Simulation summary

| formula | symmetry | system | functional | remark | result | lab value |
|---|---|---|---|---|---|---|
| ordered In$_{0.2}$Ga$_{0.8}$As$_{0.8}$Sb$_{0.2}$ | R3m | (11-20) slab, 4.1 Å thick film | PBE+D3(BJ) | - | ionization potential 4.96 eV | - |
| AuSbS2 | P4mm | - | RPBE+D3 | doubtful: it includes the strain energy of another functional's geometry | energy of formation -0.01 eV per atom | - |
| m-GaTe | - | 2D slab, 3-layer slab | SevenNet-l3i5+D3(BJ) (machine-learned potential) | - | cleavage energy 0.33 J/m² | - |
| ordered Zr$_{0.5}$Ti$_{0.5}$Te$_{2}$ | P2/m | 2D slab, 2-layer slab | PBE+D3(BJ) | doubtful | density of states within about 0.2 eV of the Fermi level 0.343 states/eV per atom | - |
| InAl5 | C2/m | (010) surface, 4.5 Å film | DFT (LDA) | doubtful | density of states within about 0.2 eV of the Fermi level 0.472 states/eV per atom | - |
| Sc2GaN3 | P-3m1 | Zr substituting for Sc, 1 in 8 | DFT-PBE | - | lattice constant a 3.161 Å; lattice constant c 7.628 Å; mean distance from the doped site to its 6 nearest neighbours 2.235 Å; change in volume per atom 0.541 % | - |
| Mo6TlSe8 | R-3 | S substituting for Se (3-fold site), 1 in 16 | GFN1-xTB (tight binding) | - | density of states within about 0.4 eV of the Fermi level 0.844 states/eV per atom | - |
| Ir$_{2}$PtNiSi$_{4}$ | Pm | neutral missing Ir atom ($\mathrm{v_{Ir}}$) (site 2 of 2), cell size N$_{atoms}$ = 32 | DFT (r2SCAN) | - | density of states within about 0.4 eV of the Fermi level 0.237 states/eV per atom | - |
| InSe | Pnnm | - | MS2 | - | theoretical band gap 0.55 eV | InSe (γ): band gap 1.25 eV (direct, bulk) |
| KSbSe$_{2}$ | P2/c | (001) slab, 18.8 Å thick film | DFT-PBEsol | - | theoretical smallest direct gap 0.982 eV | - |
| InGaZnO4 | R3m | neutral O vacancy (next to 1 Ga and 3 In), 28-atom cell, from the pure elements | DFT-PBE | - | defect formation energy 4.12 eV | - |
| Ni | Fm-3m | (111) slab, 8.0 Å thick film | DFT-PBEsol | - | work function 5.22 eV | work function 5.3 eV ((111) face) |
| t-HfO$_{2}$ | - | Ti replacing Hf ($\mathrm{Ti_{Hf}}$), -3% biaxial strain in the (001) plane, 1/8 doping | DFT-PBE | - | lattice constant a 3.481 Å; lattice constant c 5.308 Å; mean distance from the doped site to its 4 nearest neighbours 1.883 Å; change in volume per atom -0.577 % | - |
| NaBiTe$_{2}$ | R-3m | (11-20) slab, 9.0 Å thick film | DFT-PBEsol | - | theoretical smallest direct gap 1.220 eV | - |
| ordered PdTe$_{0.5}$S$_{1.5}$ | P2$_{1}$ | - | DFT (r2SCAN) | - | density of states within about 0.4 eV of the Fermi level 0.565 states/eV per atom | - |
| NiCu | C2/m | - | MACE-MPA-0 (machine-learned potential) | - | energy of formation 0.03 eV per atom | - |
| Bi2BrI5 | Cm | sheet, 1 layer | PBE+D3(BJ) | doubtful | electron affinity 3.98 eV | - |
| ordered BaZr$_{0.5}$Ti$_{0.5}$O$_{3}$ | Fm-3m | neutral missing Ti atom ($\mathrm{v_{Ti}}$), cell size N$_{atoms}$ = 40 | DFT-PBE | doubtful: the moment doesn't fit the electron count, so bands are partly filled on this k-mesh | net spin moment of the cell 3.333 μB; largest spin moment on one atom 0.511 μB | - |
| B1 SrTe | - | (110) slab, 11.7 Å thick film | DFT-PBEsol | - | mean distance to the nearest neighbour 3.245 Å; distance between the film's outermost nuclei 9.459 Å; shortest distance between two atoms 3.185 Å | - |
| B1 PbTe | - | (001) slab, 16.1 Å thick film | DFT (r2SCAN) | - | electron affinity 3.55 eV | PbTe (Fm-3m): electron affinity 4.7 eV |
| Sc$_{2}$BC$_{2}$ | Fmmm | - | LAK | - | density of states within about 0.4 eV of the Fermi level 0.332 states/eV per atom | - |
| BaCoF$_{4}$ | Cmc2$_{1}$ | neutral Cu interstitial ($\mathrm{Cu_{i}}$), cell size N$_{atoms}$ = 24 | DFT-PBE | - | largest shift of a host atom 1.233 Å | - |
| ordered Mg$_{0.25}$Hg$_{0.75}$Se$_{0.125}$S$_{0.125}$Te$_{0.75}$ | R3m | - | MACE-MPA-0 (machine-learned potential) | - | volume 34.3 Å³ per atom | - |
| ordered In$_{0.5}$Ga$_{0.5}$Se | - | 2D slab | DFT (r2SCAN) | doubtful | ionization potential 6.29 eV | - |
| VS$_{2}$ | P-3m1 | - | PBE+D3(BJ) | - | volume 16.0 Å³ per atom | - |
| GaS | R3m | 2D slab, 3-layer slab | DFT (LDA) | - | theoretical band gap 1.71 eV | GaS (3-layer polytype, R3m): band gap 2.53 eV (nanostructure, optical) |
| wurtzite CdSe | P63mc | (10-10) surface, 7.4 Å film | SevenNet-l3i5 (machine-learned potential) | - | surface energy 0.24 J/m² | - |
| SnHgSe$_{2}$ | Cm | 2D slab, 1 layer thick | PBE+D3 | - | theoretical band gap 1.36 eV | - |
| Be3La2P4 | P-6m2 | - | PET-MAD-S 1.6 (machine-learned potential) | - | volume 22.3 Å³ per atom | - |
| Ca$_{6}$Cu$_{3}$Al$_{19}$Sn$_{2}$ | P2 | two solute atoms far from each other | DFT-PBEsol | - | density of states within about 0.4 eV of the Fermi level 0.292 states/eV per atom; interaction energy of the pair (negative for attraction) 0.345 eV | - |
| K2NiF4-type Ba$_{2}$ZrO$_{4}$ | - | - | DFT-PBEsol | - | volume 16.7 Å³ per atom | volume 17.16 Å³/atom (diffraction) |
| ordered Mg$_{0.5}$Zn$_{0.5}$S$_{0.5}$Se$_{0.5}$ | P3m1 | neutral H interstitial ($\mathrm{H_{i}}$), 36-atom supercell, elemental reference states | DFT-PBE | - | defect formation energy 1.80 eV | - |